{"formula": "Pb2Si4C3Ge3", "sg": "P3m1", "xc": "DFT-r2SCAN", "remark": "doubtful: it includes the strain energy of another functional's geometry", "ΔHf [eV per atom]": 0.22}
{"formula": "Sr2HfTiO6", "sg": "P4/mmm, tetragonal", "xc": "WC", "remark": "doubtful: it includes the strain energy of another functional's geometry", "ΔHf [eV per atom]": -3.32}
{"formula": "Mg3SnO4", "sg": "Cm", "xc": "DFT-r2SCAN", "theoretical Eg^dir [eV]": 2.374}
{"formula": "LiCl", "sg": "P63mc", "xc": "DFT-PBE", "εs": 4.8, "measured": "LiCl (NaCl type, Fm-3m): static permittivity 11.05"}
{"formula": "ilmenite magnesium titanate", "xc": "DFT-PBEsol", "lowest zone-centre optic mode frequency (negative when imaginary) [1/cm]": 223.4, "average ε∞": 4.743, "long-wavelength index of refraction (isotropic average)": 2.178, "birefringence n∥ − n⊥ relative to the optic axis": -0.301, "measured": "refractive index 2.19 (geikielite (hexagonal), mean index)"}
{"formula": "Na3AgO3", "sg": "P42/mnm", "xc": "SevenNet-l3i5 (machine-learned potential)", "lowest zone-centre optic mode frequency (negative when imaginary) [1/cm]": 58.62}
{"formula": "Pt3Pd2Ge2Si3", "sg": "Cmmm", "xc": "TPSS", "remark": "doubtful: it includes the strain energy of another functional's geometry", "ΔHf [eV per atom]": -0.25}
{"formula": "WCo3PtNi3", "sg": "P-4m2, tetragonal", "xc": "DFT-PBEsol", "average volume per atom [Å^3/atom]": 11.5}
{"formula": "ordered TiSi0.5Ge1.5", "sg": "Pc, monoclinic", "xc": "MACE-MPA-0 (machine-learned potential)", "average volume per atom [Å^3/atom]": 15.5}
{"formula": "ordered In0.5Al0.5P", "sg": "P3m1, trigonal", "case": "(0001) in-plane biaxial strain of -0.5%", "xc": "PBE+D3", "E(ε) − E(0) [meV atom⁻¹]": 0.589, "average in-plane stress (tensile positive) [GPa]": -0.806}
{"formula": "MgMn3Se4", "sg": "P-4m2", "xc": "DFT-PBEsol", "maximum local spin moment [μB]": 4.038}
{"formula": "MgI2 (magnesium iodide)", "case": "2D slab", "xc": "HSE06@PBE", "electron affinity [eV]": 2.41}
{"formula": "CdHgS2", "sg": "P-4m2", "case": "+1% uniaxial strain along [110]", "xc": "Stillinger-Weber (force field)", "E(ε) − E(0) [meV atom⁻¹]": 0.531, "uniaxial stress (+ tensile, − compressive) [GPa]": 0.685}
{"formula": "ordered In0.5Ga0.5Te", "sg": "R3m, rhombohedral", "xc": "DFT (LDA)", "remark": "doubtful: the gap is so narrow that the bands may be crossed or inverted", "theoretical Eg^dir [eV]": 0.107}
{"formula": "Au3Cu3Sn2", "sg": "P-6m2", "case": "+2% biaxial strain in the (0001) plane", "xc": "r2SCAN+SOC", "theoretical E_gap [eV]": 0.00}
{"formula": "TlGaS2", "case": "sheet, +1% biaxial strain in its plane", "xc": "DFT-PBEsol", "E(ε) − E(0) [meV atom⁻¹]": 1.287, "mean in-plane 2D stress (positive = tensile) [N/m]": 0.788}
{"formula": "GeBi2Sb2Te7", "sg": "P3m1, trigonal", "xc": "PET-MAD-S 1.6 (machine-learned potential)", "remark": "doubtful: it includes the strain energy of another functional's geometry", "ΔHf [eV per atom]": -0.18}
{"formula": "Pt (platinum)", "xc": "MS2", "C44 [GPa]": 68.88, "isotropic Poisson ratio (VRH)": 0.405, "polycrystalline P-wave velocity [km/s]": 4.175, "polycrystalline transverse sound velocity [km/s]": 1.665, "Debye temperature from elastic wave velocities [K]": 228.3, "measured": "C44 73.4 GPa (single crystal, 300 K, inelastic X-ray scattering), Poisson's ratio 0.377 (293 K), longitudinal speed of sound 3.96 km/s (298 K), transverse speed of sound 1730 m/s (293 K), Debye temperature 226 K (from elastic constants, derived from measured sound speeds)"}
{"formula": "ordered In1.5Ga0.5O3", "sg": "R3, rhombohedral", "case": "(0001) in-plane biaxial strain of +1%", "xc": "DFT-PBE", "E(ε) − E(0) [meV atom⁻¹]": 2.295, "average in-plane stress (tensile positive) [GPa]": 3.155}
{"formula": "P (phosphorus)", "case": "2D slab, +1.6% in-plane biaxial strain", "xc": "DFT-PBE", "theoretical E_gap [eV]": 1.07}
{"formula": "cubic PbTiO3", "sg": "Pm-3m", "xc": "DFT-r2SCAN", "lowest zone-centre optic mode frequency (negative when imaginary) [1/cm]": -172.9, "average ε∞": 7.586, "long-wavelength index of refraction (isotropic average)": 2.754, "birefringence n∥ − n⊥ relative to the optic axis": 0.000, "measured": "PbTiO3 (P4mm): electronic permittivity 6.25; PbTiO3 (tetragonal, P4mm): refractive index 2.75 (at 589 nm)"}
{"formula": "MoS2 (molybdenum disulfide)", "case": "2D slab", "xc": "SCAN", "average in-plane Young's modulus of the sheet [N/m]": 143.1}
{"formula": "MnZnS2", "sg": "Cm, monoclinic", "case": "(001) in-plane biaxial strain of -0.75%", "xc": "DFT-PBEsol", "maximum local spin moment [μB]": 3.973, "E(ε) − E(0) [meV atom⁻¹]": 0.777, "average in-plane stress (tensile positive) [GPa]": -0.795}
{"formula": "GaP (gallium phosphide)", "sg": "P6_3mc, hexagonal", "case": "same cell size and shape as InP", "xc": "MACE-MPA-0 (machine-learned potential)", "C44 [GPa]": 27.77, "isotropic Poisson ratio (VRH)": -0.001, "polycrystalline P-wave velocity [km/s]": 4.227, "polycrystalline transverse sound velocity [km/s]": 2.991, "Debye temperature from elastic wave velocities [K]": 323.1, "measured": "unstrained GaP (F-43m): Poisson's ratio 0.31 (single crystal), longitudinal speed of sound 6.32 km/s (298 K), transverse speed of sound 3.75 km/s, Debye temperature 446 K (300 K)"}